Simulation summary

Q: What does HSE06 hybrid DFT give for ZnTe (F-43m) (-0.8% biaxial strain in the (001) plane)?
A: The calculated band gap is 1.99 eV.
Experimentally, unstrained ZnTe (cubic, F-43m) has a band gap of 2.28 eV (300 K, direct).

Q: What does RPBE give for a 2D sheet of ordered WSe1.5Te0.5?
A: The hole mass (harmonic mean over directions) is 0.457 m_e.

Q: What does DFT (PBEsol) give for rock-salt SnSb (Fm-3m) (+2.4% biaxial strain in the (001) plane, other dimensions held) (remark: without LO-TO splitting)?
A: The highest zone-center phonon is 100 cm-1.

Task: estimate the DFT (PBEsol) result for CsAu3S2 (P-3m1).
Answer: bulk modulus 12 GPa

Task: estimate the HSE06 hybrid DFT result for a 2D sheet of Sc2SeTe2 (uniaxial strain of +2% in the sheet plane, transverse to the shortest primitive vector).
Answer: electron affinity 4.31 eV

Q: What does rev-vdW-DF2 give for CuCdSnO3 (P4mm, No. 99)?
A: The formation energy is -0.93 eV/atom.

Q: What does DFT (PBEsol) give for Ge3Sb4 (P6_3/m, No. 176)?
A: The lowest optical phonon at the zone centre (negative if imaginary) is -59.05 cm⁻¹.

Q: What does TPSS give for Rb2PtC2 (P-3m1, No. 164) (remark: doubtful)?
A: The hole mass (harmonic mean over directions) is 0.476 m_e.

Q: What does r2SCAN meta-GGA give for ordered PbS0.5Se0.5 (R-3m, No. 166)?
A: The volume is 28.0 Å³/atom.

Q: What does DFT (PBEsol) give for Li2PbGeS4 (I-4, No. 82)?
A: The formation energy is -0.74 eV/atom.

Task: estimate the DFT-LDA result for wurtzite InSb (remark: doubtful).
Answer: elastic constant C44 17.74 GPa, Poisson's ratio (Hill average) 0.304, Vickers hardness (empirical estimate) 3.153 GPa, longitudinal speed of sound in a polycrystal 3.572 km/s, transverse speed of sound in a polycrystal 1.894 km/s and elastic Debye temperature 195.0 K
Measurements on InSb (F-43m) find a Poisson's ratio of 0.298 (isotropic average of measured elastic constants), a Knoop hardness of 2.2 GPa, a longitudinal speed of sound of 3.8 km/s and a transverse speed of sound of 1.91 km/s (293 K). Measurements on InSb (zincblende, F-43m) find a Debye temperature of 203 K (300 K).

Task: estimate the DFT-LDA result for TaMo5 (P2/m, No. 10) (uniaxial strain ∥ [010]: +1.5%).
Answer: density of states within about 0.2 eV of the Fermi level 0.511 states/eV per atom, energy relative to the unstrained cell 2.889 meV/atom and uniaxial stress, positive in tension 4.188 GPa